Compound & Symmetry & Case & Method & Remark & Result & measured \\
\hline
MoTe2 & P63mc & sheet, 2 layers & HSE06 & - & calculated band gap 1.49 eV & MoTe2 (P63/mmc): optical gap 1.07 eV (film, 2 layers, room-temperature photoluminescence) \\
Mo3Cr & Pm-3n, No. 223 & Vac_Cr⁰, 32-atom cell, Mo-rich & SevenNet-0 (machine-learned potential) & - & energy of formation 1.94 eV & - \\
iridium (Ir) & R-3m, No. 166 & (11-20) surface, 10.8 Å film & vdW-DF-C09 & - & calculated band gap 0.00 eV & bulk Ir (fcc, Fm-3m): band gap 0 eV (a metal, no gap) \\
Pt4Cu(110) surface & I4/m, No. 87 & 12.9 Å film & MS-B86bl & doubtful: it includes the strain energy of another functional's geometry & surface energy γ 2.34 J/m^2 & - \\
Sc2Ga2Al & P4/mbm, No. 127 & - & r2SCAN & - & lattice parameter along the a axis 6.698 Å; lattice constant c 4.149 Å & - \\
Y2ZnAl(110) surface & Fm-3m, No. 225 & 12.6 Å film & HSE06 & - & density of electronic states g(E) within roughly 0.2 eV on either side of the Fermi level 0.759 states/eV per atom & - \\
PbHg4Se5(100) surface & Imm2, No. 44 & 8.8 Å film & r2SCAN & - & IP 5.42 eV & - \\
BaZrO3 & I4/mcm & Bi substituting for Zr, 1 in 8 & WC & doubtful & total spin moment ms of the cell 0.101 μ_B; largest atomic spin magnetic moment 0.019 μ_B & - \\
CaPdCuZn & R3m, No. 160 & - & PBEsol & - & elastic tensor component C13 24.10 GPa; elastic tensor component C33 72.02 GPa; elastic tensor component C44 17.33 GPa; Voigt-Reuss-Hill Poisson ratio ν_VRH 0.292; polycrystalline longitudinal sound velocity 3.947 km s⁻¹; transverse acoustic velocity vT in polycrystalline form 2.141 km s⁻¹ & - \\
Y3Cu2Ga7 & R-3m, No. 166 & Vac_Ga⁰ (6-fold site), 48-atom cell & HSE06 & - & density of electronic states g(E) within roughly 0.4 eV on either side of the Fermi level 0.318 states/eV per atom & - \\
UPd2S4 & C2/c, No. 15 & Se_S, 1 in 16 & PBEsol & doubtful: the moment doesn't fit the electron count, so bands are partly filled on this k-mesh & total spin moment ms of the cell 7.89 μ_B; largest atomic spin magnetic moment 1.854 μ_B & - \\
MgY2GeO6 & R-3 & (11-20) surface, 5.4 Å film & r2SCAN+rVV10 & - & surface energy γ 1.43 J/m^2 & - \\
Fe2Pd6Cu(100) surface & Fmmm, No. 69 & 5.8 Å film & r2SCAN & - & magnetization M 0.98 μ_B/atom & - \\
Y6Sb5Se(010) surface & C2/m, No. 12 & 6.4 Å film & PBEsol & - & calculated band gap 0.00 eV & - \\
BaIrPtO6 & P312, No. 149 & - & OFR2 & doubtful: the moment doesn't fit the electron count, so bands are partly filled on this k-mesh & largest atomic spin magnetic moment 1.200 μ_B & - \\
Mg3Y3PtPd2(10-10) surface & P-62m, No. 189 & 6.3 Å film & HSE06 & doubtful: it includes the strain energy of another functional's geometry & surface energy γ 1.17 J/m^2 & - \\
CsSnGaF6 & P1, No. 1 & H_i⁰, 27-atom cell, from the pure elements & LDA & doubtful: it includes the strain energy of another functional's geometry & energy of formation 1.56 eV & - \\
WAgCu(100) surface & I4mm, No. 107 & 10.9 Å film & HSE06 & - & calculated band gap 0.00 eV & - \\
CaCoS2 & Pmmn, No. 59 & - & r2SCAN & doubtful: a missing or small moment may come from starting with too little spin, or none & calculated band gap 0.00 eV & - \\
ScNi4Cu & F-43m, No. 216 & Vac_Ni⁰, 24-atom cell & PBEsol & - & density of electronic states g(E) within roughly 0.4 eV on either side of the Fermi level 0.999 states/eV per atom; electron spin polarization in an energy window around EF -12.56 %; total spin moment ms of the cell 2.437 μ_B; largest atomic spin magnetic moment 0.222 μ_B & - \\
Sr2AgO2Br & R-3m, No. 166 & - & optB86b-vdW & - & calculated Eg^dir 3.179 eV & - \\
RbAgS3(001) surface & C2/c, No. 15 & 14.0 Å film & HSE06 & - & electron affinity 2.50 eV & - \\
hexagonal zinc metatitanate & - & C_O, 1 in 24 & r2SCAN & - & total spin moment ms of the cell 2 μ_B; largest atomic spin magnetic moment 0.995 μ_B & - \\
ZrGa2Al & I-4m2, No. 119 & Zr_Al⁰, 36-atom cell, from the pure elements & MACE-MPA-0 (machine-learned potential) & - & energy of formation 0.68 eV & - \\
LaAl & Cmcm, No. 63 & - & r2SCAN-L & - & density of electronic states g(E) within roughly 0.4 eV on either side of the Fermi level 0.680 states/eV per atom & - \\
Zr5SnGe2 & Fmmm & Zn substituting for Sn, 1 in 4 & r2SCAN+SOC & - & density of electronic states g(E) within roughly 0.4 eV on either side of the Fermi level 0.931 states/eV per atom & - \\
NP-LaPdSn(001) surface & - & 7.9 Å film & r2SCAN & - & density of electronic states g(E) within roughly 0.2 eV on either side of the Fermi level 0.646 states/eV per atom & - \\
molybdenum oxytetrachloride (MoOCl4) & I4, No. 79 & N_O, 1 in 4 & rVV10 & - & calculated largest energy gap near the Fermi level 1.065 eV & - \\
stannite copper zinc germanium sulfide & - & Si_Ge, 1 in 5 & BEEF-vdW & - & substitutional energy -0.79 eV & - \\
Mn2Co5Ni & I4/mmm, No. 139 & - & PBEsol & doubtful: it relaxed to a cell whose proportions differ from the given one's by over 8% & density of electronic states g(E) within roughly 0.4 eV on either side of the Fermi level 1.498 states/eV per atom; electron spin polarization in an energy window around EF 38.87 %; largest atomic spin magnetic moment 2.125 μ_B & - \\
Sr2Y2O5 & C2/m, No. 12 & - & PBEsol & - & GH 52.62 GPa; VRH-averaged elastic modulus E 137.2 GPa; ω_max(Γ) of the simulation cell 525.1 cm⁻¹; Voigt-Reuss-Hill Poisson ratio ν_VRH 0.304; polycrystalline longitudinal sound velocity 6.062 km s⁻¹; transverse acoustic velocity vT in polycrystalline form 3.218 km s⁻¹ & - \\
Ir4Al(001) surface & I4/m, No. 87 & 9.6 Å film & r2SCAN+SOC & - & density of electronic states g(E) within roughly 0.2 eV on either side of the Fermi level 0.869 states/eV per atom & - \\